RuCo5 (No. 189) by GGA-PBEsol -> volumetric mass density 10.24 g/cm3, average distance from each atom to its closest neighbor 2.456 Å, unit cell dimension a 4.306 Å, unit cell dimension c 3.998 Å, Ru-site bond length averaged over the 12 nearest neighbours 2.483 Å
HfPtO4 (No. 109) by HSE06 hybrid DFT -> volumetric mass density 10.41 g/cm3, average distance from each atom to its closest neighbor 2.004 Å, unit cell dimension a 6.652 Å, unit cell dimension c 6.309 Å, Hf-site bond length averaged over the 6 nearest neighbours 2.057 Å
V5Ge (No. 189) by r2SCAN meta-GGA -> volumetric mass density 6.690 g/cm3, average distance from each atom to its closest neighbor 2.636 Å, unit cell dimension a 4.575 Å, unit cell dimension c 4.483 Å, V-site bond length averaged over the 12 nearest neighbours 2.676 Å
germylene (GeH2) (No. 62) by GGA-PBEsol -> volumetric mass density 3.837 g/cm3, average distance from each atom to its closest neighbor 1.693 Å, unit cell dimension a 4.588 Å, cell parameter along the b axis 3.793 Å, unit cell dimension c 7.426 Å, Ge-site bond length averaged over the 9 nearest neighbours 2.422 Å
MgBePb4S6 (No. 8) by HSE06 hybrid DFT -> volumetric mass density 5.545 g/cm3, average distance from each atom to its closest neighbor 2.392 Å, unit cell dimension a 6.204 Å, cell parameter along the b axis 16.83 Å, unit cell dimension c 6.050 Å, conventional unit cell angle β 90.38 degrees
NaF5 (I41/amd) by r2SCAN meta-GGA -> volumetric mass density 2.543 g/cm3, average distance from each atom to its closest neighbor 1.794 Å, unit cell dimension a 5.510 Å, unit cell dimension c 10.15 Å, Na-site bond length averaged over the 12 nearest neighbours 2.706 Å
Ni3AgCuIn3 (No. 25) by r2SCAN meta-GGA -> volumetric mass density 9.116 g/cm3, average distance from each atom to its closest neighbor 2.560 Å, unit cell dimension a 3.257 Å, cell parameter along the b axis 5.890 Å, unit cell dimension c 6.571 Å, In-site bond length averaged over the 12 nearest neighbours 2.945 Å
gallium nitride (GaN) (No. 42) by rVV10 -> volumetric mass density 4.812 g/cm3, average distance from each atom to its closest neighbor 1.869 Å, unit cell dimension a 3.283 Å, unit cell dimension c 5.534 Å, Ga-site bond length averaged over the 3 nearest neighbours 1.870 Å; vs experiment: GaN (zincblende, wurtzite): density = 6.1 g/cm³ (300 K)
WSnS4 (No. 8) by r2SCAN+D3(BJ) -> volumetric mass density 5.732 g/cm3, average distance from each atom to its closest neighbor 2.441 Å, unit cell dimension a 12.07 Å, cell parameter along the b axis 3.363 Å, unit cell dimension c 6.244 Å, conventional unit cell angle β 100.0 degrees
SmMnGe (No. 129) by GGA-PBEsol -> volumetric mass density 8.023 g/cm3, average distance from each atom to its closest neighbor 2.635 Å, unit cell dimension a 3.951 Å, unit cell dimension c 7.368 Å, Ge-site bond length averaged over the 4 nearest neighbours 2.452 Å; vs experiment: a = 4.134 Å (powder diffraction)
PbSi5Ge6 (No. 21) by r2SCAN meta-GGA -> volumetric mass density 4.781 g/cm3, average distance from each atom to its closest neighbor 2.428 Å, unit cell dimension a 5.659 Å, cell parameter along the b axis 16.98 Å, unit cell dimension c 5.662 Å, Pb-site bond length averaged over the 4 nearest neighbours 2.636 Å
Na2PbI4 (No. 74), Imma atomic arrangement with 62% mixed pairs by HSE06 hybrid DFT -> volumetric mass density 4.635 g/cm3, average distance from each atom to its closest neighbor 3.187 Å, unit cell dimension a 9.228 Å, cell parameter along the b axis 12.72 Å, unit cell dimension c 9.292 Å